Computed values

| Formula | Space group | Case | lab value | Functional | Remark | Result |
|---|---|---|---|---|---|---|
| SnGeO4 | Cmmm | +3% equibiaxial strain in (001) | - | r2SCAN | - | cell volume per atom 11 Å³ per atom |
| Zn2SnGeN4 | I-4 | +1% [001] uniaxial strain, lateral dimensions fixed | - | LDA | - | calculated band gap Eg 0.8 eV |
| In2ZrBr6 | P-3m1 | - | - | MS2 | doubtful: it includes the strain energy of another functional's geometry | formation energy per atom -1.2 eV per atom |
| HfSSe | P3m1 | at 1 GPa | - | GLLB-SC | - | calculated band gap Eg 1.0 eV |
| strontium gallate (SrGa2O4) | Fd-3m | - | - | PBEsol | - | lowest optical phonon frequency at Γ (imaginary shown as negative) 130.4 cm^-1; ⟨ε∞⟩ 4.169; directionally averaged long-wavelength refractive index 2.042; optical anisotropy Δn (ne − no) 0.000 |
| Li3Nb2VCo3Al3 | Imm2 | - | - | HSE06 | - | formation energy per atom -0.2 eV per atom |
| epsilon-diindium trisulfide | - | +0.5% equibiaxial strain in (10-10) | unstrained In2S3 (R-3c): volume 21.83 Å³/atom (diffraction) | HSE06 | - | cell volume per atom 22 Å³ per atom |
| Rb2NaLiTe2 | P-4m2 | - | - | DSH | - | calculated band gap Eg 3.8 eV |
| Cs2PtF4Cl2 | I4/mmm | +1% [001] uniaxial strain | - | r2SCAN | without LO-TO splitting | top zone-centre optical mode 561 cm^-1 |
| Li2GeSe3 | Imm2 | - | - | LDA | without LO-TO splitting | top zone-centre optical mode 398 cm^-1 |
| In2AlN3 | P3m1 | -3% equibiaxial strain in (0001) | - | PET-MAD-S 1.6 (machine-learned potential) | - | mean phonon thermal conductivity κph at a temperature of 300 K 69.06 W m⁻¹ K⁻¹; in-plane (⊥ c) lattice thermal conductivity at 300 K 79.00 W m⁻¹ K⁻¹; c-axis phonon thermal conductivity κph at T = 300 K 49.19 W m⁻¹ K⁻¹; κl,avg (300 K, no isotope scattering) 69.56 W m⁻¹ K⁻¹ |
| BaSr3In4N4 | I4mm | - | - | SG4 | - | cell volume per atom 21 Å³ per atom |
| Sr2RhAl | R3m | - | - | vdW-DF2 | - | calculated band gap Eg 0.0 eV |
| ScCu3 | Fm-3m | on the lattice of ScZn3 | - | BEEF-vdW | - | mean density of states in a window of roughly ±0.2 eV centred on EF 0.724 states/eV per atom; ⟨vF⟩ 4.749 10⁵ m/s |
| vanadium(II) sulfide (VS) | P-6m2 | - | - | PET-OMAD-S (machine-learned potential) | - | VRH shear modulus G 119.9 GPa; VRH Young's modulus 292.4 GPa; elastic constant C11 289.0 GPa; elastic constant C12 97.53 GPa; elastic constant C13 97.25 GPa; elastic constant C33 420.2 GPa |
| MgY2In | Fm-3m | lattice parameters set to MgSc2In values | - | SCAN | - | mean density of states in a window of roughly ±0.2 eV centred on EF 0.606 states/eV per atom; ⟨vF⟩ 2.917 10⁵ m/s |